r²SCAN+D3(BJ) run on ScBiTe3 (R3m) finished: volume = 32 Å³ per atom
PBEsol run on ZrAuCu (P-6m2) finished: volume = 16 Å³ per atom
r²SCAN+D3(BJ)-ATM run on orthorhombic Ga₂Zn₅La (Immm) finished: volume = 18 Å³ per atom
MACE-MPA-0 (machine-learned potential) run on rhombohedral Zn₂Cd₂MgSe₅ (R3m) finished: volume = 27 Å³ per atom
HSE12 run on tetragonal Bi₃Sr₄Li₄Sb (I4mm) finished: volume = 29 Å³ per atom
PET-OMat-S (machine-learned potential) run on monoclinic In₄AlP₂Sb₃ (Cm) finished: volume = 31 Å³ per atom
r2SCAN run on tetragonal Y₃Mg₂ (P4/mmm) finished: volume = 29 Å³ per atom
PBEsol run on triclinic InKP (P1̄) (remark: doubtful: it relaxed to a cell whose proportions differ from the given one's by over 8%) finished: volume = 28 Å³ per atom
r2SCAN run on monoclinic Al₃Ga₂Sb₅ (Cm) finished: volume = 29 Å³ per atom
SevenNet-l3i5 (machine-learned potential) run on Co2Pd3Ni2 (R3m) finished: volume = 13 Å³ per atom
PBEsol run on Ta4Ru5Co (C2/m) finished: volume = 15 Å³ per atom
HSEsol run on tetragonal PbSnCd₂P₄ (I4̄) finished: volume = 25 Å³ per atom
rev-vdW-DF2 run on hexagonal SnNi₂Te₂ (P6₃/mmc) finished: volume = 21 Å³ per atom
SevenNet-l3i5 (machine-learned potential) run on orthorhombic Ni₂Cu₃Rh₃ (Amm2) finished: volume = 13 Å³ per atom
PBEsol run on monoclinic In₄GaAsPSb₃ (Pm) finished: volume = 30 Å³ per atom
SCAN+rVV10 run on Ca2Pt3Cu (R-3m) finished: volume = 17 Å³ per atom
LDA run on rhombohedral Cu₂CaSi (R3̄m) finished: volume = 17 Å³ per atom
LDA run on Pb3SnO (Pm-3m) finished: volume = 25 Å³ per atom
SevenNet-0 (machine-learned potential) run on orthorhombic Pb₆ZnMgS₆Se₂ (Imm2) finished: volume = 26 Å³ per atom
PBEsol run on orthorhombic Ni₅FeMnCr (Immm) (remark: doubtful) finished: volume = 11 Å³ per atom
PET-OMAD-S (machine-learned potential) run on tetragonal GaZn₂Cu₅ (I4/mmm) finished: volume = 12 Å³ per atom
PET-MAD-S 1.6 (machine-learned potential) run on rhombohedral ZrSrPI (R3m) finished: volume = 27 Å³ per atom
SevenNet-0+D3(BJ) (machine-learned potential) run on BaAlGaO4 (P63) finished: volume = 16 Å³ per atom
r²SCAN+rVV10 run on D1a Ni₄W finished: volume = 11 Å³ per atom [measured: volume = 11.67 Å³/atom (diffraction)]